Calculated properties

HSE06 hybrid DFT gives orthorhombic NiZnGa [No. 38] a calculated band gap of 0.00 eV.
PET-OMAD-S (machine-learned potential) gives trigonal ZnSbAs [No. 156] (using the HgSbAs cell parameters) (remark: without LO-TO splitting) an ω<sub>max</sub>(Γ) of 155 cm^-1.
PET-MAD-S 1.6+D3(BJ) (machine-learned potential) predicts that trigonal AsSeCl [No. 156] (at p = 1 GPa) has a lowest optical phonon frequency at Γ (imaginary shown as negative) of 104.2 cm^-1.
DFT (PBEsol) gives orthorhombic Ba<sub>2</sub>PbF<sub>6</sub> [No. 71] an atomic volume of 18.5 A^3/atom.
rVV10 gives PSe2S3F [P1] a CBM effective mass of 0.78 m₀.
DFT (PBEsol) gives monoclinic MgGa<sub>2</sub>S<sub>2</sub>Te<sub>2</sub> [No. 5] an average ε<sub>∞</sub> of 7.494 and a n<sub>avg</sub> (long-wavelength limit, mean over directions) of 2.738.
r2SCAN meta-GGA gives SrLi2Al3 [P6/mmm] an atomic volume of 20.5 A^3/atom.
r2SCAN+D3(BJ)+SOC gives tetragonal ordered Hg<sub>0.75</sub>Zn<sub>0.25</sub>S [No. 121] an E<sub>form</sub> of -0.47 eV/atom.
DFT-LDA gives Heusler FeCo<sub>2</sub>Ga a lowest optical phonon frequency at Γ (imaginary shown as negative) of 224.4 cm^-1.
HSE06 hybrid DFT predicts that Cd2HfO4 [C2/m] (+2.25% biaxial strain in the (001) plane) has a lowest optical phonon frequency at Γ (imaginary shown as negative) of 59.85 cm^-1.
PBEsol+D3(BJ) gives Li2HgSiS2Se2 [C2] a CBM effective mass of 0.20 m₀.
HSE06 hybrid DFT gives rhombohedral Ge<sub>3</sub>Si<sub>4</sub>C<sub>7</sub> [No. 160] a bulk modulus of 217 GPa.
SevenNet-0 (machine-learned potential) gives tetragonal SnSbO<sub>2</sub>I [No. 107] an E<sub>form</sub> of -1.11 eV/atom.
r2SCAN meta-GGA gives hexagonal CSi<sub>3</sub> [No. 187] an atomic volume of 14.8 A^3/atom.
r2SCAN-L predicts that Co2HfGa [P4/mmm] (-1.5% biaxial strain in the (001) plane) has an electronic DOS in a window of about ±0.2 eV centered on the Fermi energy of 0.533 states/eV per atom, a ⟨v<sub>F</sub>⟩ of 3.521 10⁵ m/s, an E<sub>strain</sub> of 4.400 meV per atom and a mean biaxial stress (tension positive) of -3.470 GPa.
Stillinger-Weber (force field) gives monoclinic ordered Zn<sub>0.75</sub>Hg<sub>0.25</sub>Se [No. 8] a S-wave velocity of the polycrystalline material of 2.104 km s⁻¹ and a Debye temperature from elastic wave velocities of 243.2 K.
DFT (PBEsol) predicts that rhombohedral RbAg<sub>2</sub>RhF<sub>6</sub> [No. 148] has an atomic volume of 16.4 A^3/atom.
r2SCAN+rVV10 predicts that Al7InO12 [Pm] has an E<sub>form</sub> of -2.90 eV/atom.
r2SCAN meta-GGA gives Cu4O3 [I41/amd] an atomic volume of 11.8 A^3/atom. In the lab, it shows a volume of 12.09 Å³/atom (diffraction).
PET-OMAD-S (machine-learned potential) predicts that rhombohedral ordered In<sub>0.4</sub>Ga<sub>0.4</sub>Al<sub>0.2</sub>Sb [No. 160] has a lowest optical phonon frequency at Γ (imaginary shown as negative) of 26.97 cm^-1, an orientation-averaged phonon thermal conductivity at 300 K of 9.266 W m-1 K-1, a κ<sub>L</sub> perpendicular to c at 300 K of 10.25 W m-1 K-1, a lattice contribution to the c-axis thermal conductivity at 300 K of 7.289 W m-1 K-1 and an isotopically pure lattice thermal conductivity κ<sub>pure</sub> at 300 K, averaged over x, y and z of 9.348 W m-1 K-1.
DFT (PBEsol) predicts that monoclinic Ba<sub>2</sub>Ag<sub>5</sub>LaSe<sub>5</sub>S [No. 8] (under biaxial strain of -0.5% in the (010) plane) has a calculated minimum vertical band gap of 1.251 eV.
DFT (PBEsol) gives tetragonal TaW<sub>2</sub>Mo<sub>2</sub> [No. 139] an E<sub>form</sub> of -0.08 eV/atom.
BEEF-vdW gives tetragonal Y<sub>2</sub>La<sub>2</sub>O [No. 123] (using the Y<sub>2</sub>Sc<sub>2</sub>O cell parameters) a calculated band gap of 0.00 eV.
PBEsol+DMFT predicts that ZrNi2B2 [I4/mmm] has a maximum PM-phase persistent d-shell moment of 0.089 Bohr magnetons, an instantaneous d-shell moment (maximum over sites) of 1.076 Bohr magnetons and a quasiparticle mass enhancement 1/Z of 1.200.